DFT (PBEsol) run on magnesium orthogermanate in I-42d, #122, (001) plane strained biaxially by +3%, remaining dimensions unchanged finished: E(ε) − E(0) = 12.46 meV per atom, mean in-plane stress σ∥ (positive = tensile) = 5.629 GPa
r2SCAN meta-GGA run on PtCo5Al6 in Cmmm, #65 (remark: doubtful) finished: G_Hill = 100.7 GPa, VRH Young's modulus = 255.3 GPa, νH = 0.267, vL (polycrystal) = 6.478 km s⁻¹, shear sound speed (polycrystalline) = 3.651 km s⁻¹, Debye temperature (elastic) = 529.2 K
r2SCAN meta-GGA run on Sn3CdS4 in Pm-3m, -1.6% biaxial strain in the (001) plane finished: theoretical density = 5.433 g cm⁻³, mean nearest-neighbour distance = 2.815 angstrom, shortest center-to-vertex distance in the Sn coordination polyhedron = 2.815 angstrom, longest Sn bond length in the first coordination shell = 2.877 angstrom, strain along the (001) plane normal = 0.567 %
WC run on Sr2Ca2Sb2S in I4/mmm, #139 finished: CBM effective mass = 0.26 m_0
PET-OMAD-S+D3(BJ) (machine-learned potential) run on Mg3Cd2S2Te3 in Cm, #8 (remark: without LO-TO splitting) finished: highest-frequency Γ mode without LO–TO splitting = 350 cm-1
optB88-vdW run on Ti4Si2CN in P-3m1 finished: enthalpy of formation = -1.08 eV per atom
DFT (PBEsol) run on Cu4AlInS6 in Cm, #8, -2% axial strain in the [001] direction finished: mean density of states in a window of roughly ±0.4 eV centred on EF = 0.487 states/eV per atom, E(ε) − E(0) = 1.724 meV per atom, σ (uniaxial, tension positive) = -1.454 GPa
HSE06 hybrid DFT run on BaIn in P-1 finished: atomic volume = 38.7 Å3/atom
r²SCAN+rVV10 run on TaNb2S3Se3 in P3m1, #156 (remark: doubtful: it includes the strain energy of another functional's geometry) finished: enthalpy of formation = -1.07 eV per atom
DFT (PBEsol) run on Al3Ga3S6TeSe2 in Cm, #8, (001) plane strained biaxially by +3%, remaining dimensions unchanged finished: hole effective mass mh* harmonically averaged over directions = 0.808 m_0, E(ε) − E(0) = 10.36 meV per atom, mean in-plane stress σ∥ (positive = tensile) = 2.398 GPa
DFT (PBEsol) run on Sr2ReCdO6 in Fm-3m, #225 finished: νH = 0.406, vL (polycrystal) = 5.046 km s⁻¹, shear sound speed (polycrystalline) = 2.012 km s⁻¹, Debye temperature (elastic) = 283.9 K
HSE06 hybrid DFT run on VMn3Te8 in R-3m finished: magnetic moment per atom = 0.89 μB per atom
r2SCAN meta-GGA run on Al5N3As2 in C2, #5 finished: enthalpy of formation = -0.98 eV per atom
DFT (PBEsol) run on Ca2Ni6SnC in R-3m, #166, (0001) biaxial strain, ε = +2.4% finished: E(ε) − E(0) = 8.332 meV per atom, mean in-plane stress σ∥ (positive = tensile) = 3.507 GPa
PET-OMat-S (machine-learned potential) run on Ru2Co3Si10 in R-3m, #166 finished: G_Hill = 49.74 GPa, VRH Young's modulus = 134.8 GPa, single-crystal elastic constant C11 = 208.3 GPa, single-crystal elastic constant C12 = 109.1 GPa, single-crystal elastic constant C13 = 136.9 GPa, single-crystal elastic constant C33 = 225.3 GPa
rMS-RPBEl run on W8SiC3 in R-3m finished: mean density of states in a window of roughly ±0.4 eV centred on EF = 0.587 states/eV per atom
HSE06 hybrid DFT run on Ni3Sn4 in C2/m, -3.6% uniaxial strain along [100], other dimensions held finished: computed band gap Eg = 0.00 eV; vs measured: unstrained Ni3Sn4 (C2/m): band gap 0 eV (metallic, no gap)
r2SCAN meta-GGA run on NbW2 in Fd-3m, #227 finished: mean density of states in a window of roughly ±0.2 eV centred on EF = 1.001 states/eV per atom, G_Hill = 83.72 GPa, VRH Young's modulus = 226.6 GPa, single-crystal elastic constant C11 = 341.2 GPa, single-crystal elastic constant C12 = 216.5 GPa, single-crystal elastic constant C44 = 102.0 GPa
HSE06+BSE run on P in R-3m, at 2 GPa finished: BSE refractive index at 589 nm = 2.923; vs measured: P (yellow, I-43m) at ambient pressure: refractive index 2.1442 (at 589 nm, 298 K)
r²SCAN+D3(BJ) run on NbSn2S2Se4 in P3m1, #156, (0001) biaxial strain, ε = +2.4% finished: atomic volume = 23.9 Å3/atom
r2SCAN meta-GGA run on β-diiron trioxide (remark: without LO-TO splitting) finished: highest-frequency Γ mode without LO–TO splitting = 655 cm-1; vs measured: highest zone-centre phonon 635 cm⁻¹ (powder, Raman)
DFT (PBEsol) run on HfNb2MoC4 in C2/m, #12 finished: atomic volume = 11.0 Å3/atom
MEAM (force field) run on MnCo2Fe9 in P4/mmm, #123 finished: single-crystal elastic constant C44 = 88.53 GPa, νH = 0.395, vL (polycrystal) = 5.504 km s⁻¹, shear sound speed (polycrystalline) = 2.296 km s⁻¹, Debye temperature (elastic) = 340.3 K
MACE-MPA-0 (machine-learned potential) run on PdCo2Ge2 in P4/mbm, #127 finished: atomic volume = 12.8 Å3/atom
MS-B86bl run on Y3ZrRh4 in P4/mmm, -1% biaxial strain in the (001) plane (remark: doubtful: the k-mesh, or the interpolation on it, may be too coarse) finished: mean density of states in a window of roughly ±0.2 eV centred on EF = 0.468 states/eV per atom
DFT (PBEsol) run on spinel zinc gallium oxide in Fd-3m, #227 finished: median photon energy hν for optical transitions = 9.365 eV
HSE06+D3 run on CH4 in I-43m, at 1.5 GPa finished: CBM effective mass = 0.63 m_0
TASK run on SbN2F5 in Immm, #71 (remark: doubtful) finished: hole effective mass mh* harmonically averaged over directions = 7.440 m_0
HSE06 hybrid DFT run on NiPdIn2 in Pmm2, #25, (001) plane strained biaxially by +1%, remaining dimensions unchanged finished: computed band gap Eg = 0.00 eV
HSE06 hybrid DFT run on Ca3Au2Zn2Sb4 in P-3m1, +2.4% biaxial strain in the (0001) plane finished: computed band gap Eg = 0.00 eV
HSE06@PBE run on Ga5P3As2 in C2, #5, (010) biaxial strain, ε = -3% finished: computed band gap Eg = 1.78 eV; vs measured: unstrained GaAs0.4P0.6 (alloy, F-43m): band gap 2.1 eV (300 K)
r2SCAN meta-GGA run on In6WO12 in R-3, #148, +3.6% axial strain in the [0001] direction finished: length of lattice vector a = 9.430 angstrom, unit-cell parameter c = 9.296 angstrom, theoretical density = 7.410 g cm⁻³, mean nearest-neighbour distance = 2.019 angstrom, shortest center-to-vertex distance in the In coordination polyhedron = 2.066 angstrom, longest In bond length in the first coordination shell = 2.336 angstrom; vs measured: unstrained In6WO12 (R-3): a = 9.472, c = 8.939 Å (diffraction)